Formula & Space group & Case & measured & Method & Result \\
\hline
NiFeY$_2$ & P4/mmm & - & - & r2SCAN & lattice constant a 3.385 Å; lattice constant c 6.970 Å; density 6.080 g/cm³; mean distance to the nearest neighbour 2.942 Å; mean distance from Fe to its 8 nearest neighbours 2.998 Å \\
Au1 Cl2 K1 & C2/m, No. 12 & - & - & PBEsol & lattice constant a 8.666 Å; lattice constant b 4.913 Å; lattice constant c 7.537 Å; density 3.390 g/cm³; mean distance to the nearest neighbour 2.473 Å; mean distance from Au to its 2 nearest neighbours 2.253 Å \\
BaNiSn3 & I4mm & +2% biaxial strain in the (001) plane & unstrained BaNiSn3 (I4mm): a = 4.82 Å (single crystal, single-crystal X-ray diffraction) & r2SCAN & lattice constant a 4.927 Å; lattice constant c 10.82 Å; density 6.983 g/cm³; mean distance to the nearest neighbour 2.791 Å; shortest distance from Ni to its first shell of neighbours 2.551 Å; longest distance from Ni to its first shell of neighbours 2.638 Å \\
In$_5$As$_3$Sb$_2$ & I$\bar{4}$m2 & - & - & r2SCAN & lattice constant a 4.456 Å; lattice constant c 31.32 Å; density 5.567 g/cm³; mean distance to the nearest neighbour 2.711 Å \\
Zr$_2$N$_2$S & I4/mmm & - & - & r2SCAN & lattice constant a 4.000 Å; lattice constant c 12.87 Å; density 3.912 g/cm³; mean distance to the nearest neighbour 2.207 Å \\
SnCoMg$_2$ & P6$_3$/mmc & -1% uniaxial strain parallel to [11$\bar{2}$0] & - & r2SCAN & lattice constant a 4.396 Å; lattice constant c 8.673 Å; density 5.216 g/cm³; mean distance to the nearest neighbour 2.679 Å; shortest distance from Co to its first shell of neighbours 2.524 Å; longest distance from Co to its first shell of neighbours 2.974 Å \\
CuSi$_2$P$_3$ & Imm2 & - & - & r2SCAN & lattice constant a 3.676 Å; lattice constant b 11.02 Å; lattice constant c 5.273 Å; density 3.306 g/cm³; mean distance to the nearest neighbour 2.234 Å \\
Mg$_2$CaS$_3$ & Immm & - & - & PBEsol & lattice constant a 3.758 Å; lattice constant b 5.398 Å; lattice constant c 11.29 Å; density 2.681 g/cm³; mean distance to the nearest neighbour 2.604 Å \\
ZnCaGe & Cmcm & - & - & r2SCAN & lattice constant a 4.255 Å; lattice constant b 7.371 Å; lattice constant c 8.270 Å; density 4.560 g/cm³; mean distance to the nearest neighbour 2.708 Å; mean distance from Ca to its 12 nearest neighbours 3.211 Å \\
Sn$_4$AgIr & P4/mmm & - & - & r2SCAN & lattice constant a 4.588 Å; lattice constant c 6.657 Å; density 9.183 g/cm³; mean distance to the nearest neighbour 2.800 Å; mean distance from Ag to its 8 nearest neighbours 2.888 Å \\
AlSc$_3$N$_4$ & C2/m & - & - & r2SCAN & lattice constant a 10.31 Å; lattice constant b 3.113 Å; lattice constant c 5.414 Å; density 4.223 g/cm³; mean distance to the nearest neighbour 2.166 Å; β of the conventional cell 99.63 ° \\
InCd$_2$KSe$_4$ & I$\bar{4}$2m & +2% (001) biaxial strain & - & r2SCAN & lattice constant a 7.038 Å; lattice constant c 9.780 Å; density 4.763 g/cm³; mean distance to the nearest neighbour 2.684 Å; shortest distance from In to its first shell of neighbours 2.577 Å; longest distance from In to its first shell of neighbours 2.577 Å \\